DFT results

crystal	space group	system	functional	remark	volume [Å³ per atom]	measured
C5H6N2O4	P-1	-	r²SCAN+D3(BJ)-ATM	-	9	volume = 9.88 Å³/atom (293 K, diffraction)
orthorhombic Sc₄P₂SbAsO₁₆	Immm	-1.2% strain applied along the [010] axis	GGA-PBEsol	-	10	-
C7H8N2O2	P-1	-	HSE06+D3(BJ)	-	10	volume = 10.10 Å³/atom (223 K, diffraction)
triclinic Nb₃Te₅	P1	-	GGA-PBEsol	-	24	-
hexagonal Y₃PdNiCuSi₃	P6̄	-2.4% biaxial strain parallel to (0001)	HISS	-	17	-
orthorhombic Ru₃Co₂Rh₃	Pmm2	at a pressure of 2.5 GPa	GGA-PBEsol	-	13	-
monoclinic SiH₄	C2/c	at a pressure of 4 GPa	MACE-MPA-0+D3(BJ) (machine-learned potential)	doubtful: it relaxed to a cell whose proportions differ from the given one's by over 8%	9	-
monoclinic NaCuMnSe₂	Cm	+0.8% biaxial strain parallel to (001)	MACE-MPA-0 (machine-learned potential)	-	22	-
tetragonal Cu₂O	P4₂/mnm	-	GGA-PBEsol	-	11	Cu2O (Pn-3m): volume = 12.97 Å³/atom (diffraction)
tetragonal W₅Sb₄	I4/m	-	PET-OMAD-S (machine-learned potential)	-	21	-
CuCo2CrO4	C2/m	+0.8% biaxial strain in the (001) plane	GGA-PBEsol	-	10	-
ZrTeSe4	C2/m	-1.5% biaxial strain in the (100) plane	rev-vdW-DF2	-	26	-
cubic LiNbRuPb	F4̄3m	-	r²SCANh	-	16	-
monoclinic Cu₄ZnCdSn₂S₈	C2	-2% biaxial strain parallel to (001)	r²SCAN	-	20	-
orthorhombic Pt₂CoPdNi₄Si₄	Amm2	-1% biaxial strain parallel to (001)	r²SCAN	-	12	-
monoclinic Ta₄Pd₃Au	Pm	+0.5% biaxial strain parallel to (100)	r²SCAN	-	17	-
rhombohedral GaScO₃	R3m	-	SevenNet-l3i5+D3(BJ) (machine-learned potential)	-	12	-
orthorhombic Sm₂Cu₂In	Cmmm	-	MACE-MPA-0 (machine-learned potential)	-	23	-
trigonal BaNiO₂	P3₁21	-	rigid-ion Morse (force field)	-	17	BaNiO2 (Cmcm): volume = 15.66 Å³/atom (diffraction)
Hg2BiSbO6	R-3	-	GGA-PBEsol	-	14	-
monoclinic NiTi₂S₄	C2/m	at a pressure of 2 GPa	MACE-MPA-0 (machine-learned potential)	-	16	-
hexagonal Zn₃PdGa₃Sn₂	P6̄2m	-	r²SCAN	doubtful: it relaxed to a cell whose proportions differ from the given one's by over 8%	19	-
tetragonal Pd₄Ag₂ZnGa	P4/mmm	-	HSE	-	15	-
tetragonal Pt₄Zn₃Al	I4/mmm	-	HSE	-	14	-